[WC] MnCo5Sb in P4/mmm (remark: doubtful: the cells may be in different spin or electronic states, so their differences needn't come from the stated change): net magnetization = 0.00 μB/atom
[PBEsol] NiCN2 in R-3m, (0001) plane strained biaxially by -4.5%: net magnetization = 0.00 μB/atom
[PBEsol+SOC] Hf5Co3 in P4/mmm: net magnetization = 0.16 μB/atom
[r²SCAN+rVV10] CoPt2Sn in P4/mmm, at the lattice parameters of RhPt2Sn: net magnetization = 0.48 μB/atom
[AM05+SOC] FeSe in P63/mmc: net magnetization = 0.85 μB/atom
[LDA] CrRh3 in P63/mmc: net magnetization = 0.06 μB/atom
[AM05+U+SOC] MgMnCu4Si2S8 in Pm: net magnetization = 0.31 μB/atom
[SCAN+rVV10] MnAl in Cmcm: net magnetization = 1.54 μB/atom
[r2SCAN] VAuAl in P63/mmc (remark: not the ground state): net magnetization = 0.88 μB/atom
[optB88-vdW] MgV2Rh3 in P4/mmm: net magnetization = 0.09 μB/atom
[PBEsol+SOC] Ni6CoSb in P-6m2: net magnetization = 0.46 μB/atom
[PBEsol] Mg3NiO4 in Pm-3m, under uniaxial strain of -3% in the [110] direction: net magnetization = 0.00 μB/atom
[PBEsol+SOC] MnSbO2I in P21/m, at the lattice parameters of CdSbO2I: net magnetization = 1.00 μB/atom
[WC] NbMn4Cd in F-43m: net magnetization = 1.32 μB/atom
[HISS] ScSbCo2O6 in R3 (remark: not the ground state): net magnetization = 0.60 μB/atom
[HSE03] Mn2CoSn in F-43m, +2.4% strain along the [111] axis, no transverse cell relaxation: net magnetization = 2.34 μB/atom; vs observed: unstrained Mn2CoSn (F-43m): saturation moment per atom = 0.745 μB (polycrystal, 5 K, SQUID)
[LDA] FeAu2Cu in P4/mmm: net magnetization = 0.73 μB/atom
[r2SCAN] Au4Co3 in I4/mmm (remark: doubtful: it relaxed to a cell whose proportions differ from the given one's by over 8%): net magnetization = 0.85 μB/atom
[PBEsol+U] LiFeF6 in P312, at the lattice parameters of LiRuF6: net magnetization = 0.38 μB/atom
[r²SCAN+rVV10] MnBeZn2O4 in I-42m, under uniaxial strain of -2.4% in the [110] direction: net magnetization = 0.62 μB/atom
[rVV10] CaFe2I6 in C2/m: net magnetization = 0.89 μB/atom
[r2SCAN] Ti3Te4 in R-3m: net magnetization = 0.56 μB/atom
[LDA] CoAl in P6/mmm: net magnetization = 0.39 μB/atom
[v2-sregTM] CsVS2 in C2/c, at the lattice parameters of CsVSe2: net magnetization = 0.31 μB/atom